Simulation summary

AuCu3-type YPt₃, under biaxial strain of +2% in the (001) plane, other dimensions fixed | PET-OMAD-S (machine-learned potential) (remark: without LO-TO splitting) | top zone-centre optical mode 184 1/cm
antifluorite Na2Se (Fm-3m) | GW (G0W0 from PBE) | calculated minimum vertical band gap 3.659 eV
magnesium metagermanate ilmenite, at 8 GPa | PET-OMAD-S (machine-learned potential) | K_0 210 GPa; vs measured: MgGeO3 (ilmenite, R-3) at ambient pressure: bulk modulus = 187 GPa (cubic-anvil XRD)
Ag1 Ti2 (I4/mmm) | GGA-PBEsol | density of states N(E) averaged over approximately E_F ± 0.2 eV 0.706 states/eV per atom | ⟨v_F⟩ 3.293 10⁵ m/s | free-carrier plasma energy averaged over all directions 3.994 eV | Drude ħω_p (ab-plane component) 3.682 eV | c-axis Drude plasma frequency 4.554 eV | orientation-averaged ρλ product 13.34 10⁻¹⁶ Ω m²
Pd2ZrSi2 (I4/mmm) | LDA (remark: without LO-TO splitting) | top zone-centre optical mode 539 1/cm
La4PTe3 (Pm-3m) | LDA | ΔH_f -1.6 eV atom⁻¹
Mo (Im-3m), +1% uniaxial strain along [111] | r²SCAN | phonon resistivity ρ_ph perpendicular to c at room temperature 5.426 micro-ohm cm | c-axis ρ_e-ph at room temperature 5.454 micro-ohm cm | electron-phonon interaction constant lambda 0.421 | electron mean free path (EMFP) at room temperature 13.16 nm; vs measured: unstrained Mo (Im-3m): resistivity = 5.2 μΩ cm (293 K), electron–phonon coupling constant = 0.41 (by McMillan's formula, inverted McMillan formula from Tc and the Debye temperature); unstrained Mo (bcc, Im-3m): resistivity = 5 μΩ cm (298 K)
Ni1 Ru1 (P4/mmm) | r²SCAN | basal-plane resistivity scaling figure of merit (ρ_0λ) 4.455 10⁻¹⁶ Ω m² | ρ × λ parallel to the c axis 4.543 10⁻¹⁶ Ω m²
A-type lanthanum oxide, -1.2% strain applied along the [0001] axis | GGA-PBEsol (remark: without LO-TO splitting) | top zone-centre optical mode 441 1/cm; vs measured: unstrained La2O3 (P-3m1): highest zone-centre phonon = 408 cm⁻¹ (single crystal, Raman spectroscopy)
zincblende zinc sulfide, at 9 GPa | GGA-PBEsol | lattice constant a 5.190 Å | crystal density 4.629 g/cc | average nearest-neighbour interatomic distance 2.247 Å | minimum first-shell distance around Zn 2.247 Å | maximum first-shell Zn–neighbour separation r_max 2.247 Å | volume change -8.735 %; vs measured: ZnS (sphalerite, F-43m) at ambient pressure: density = 4.1 g/cm³; ZnS (zinc blende, F-43m) at ambient pressure: a = 5.42 Å (300 K)
hexagonal cadmium selenide, under biaxial strain of -3% in the (0001) plane, other dimensions fixed | HSE06@PBE | calculated minimum vertical band gap 1.528 eV; vs measured: unstrained CdSe (P63mc): band gap = 1.7 eV (bulk)
B3 beryllium selenide | HSE06+D3(BJ) | calculated E_g 3.5 eV; vs measured: band gap = 4.0 eV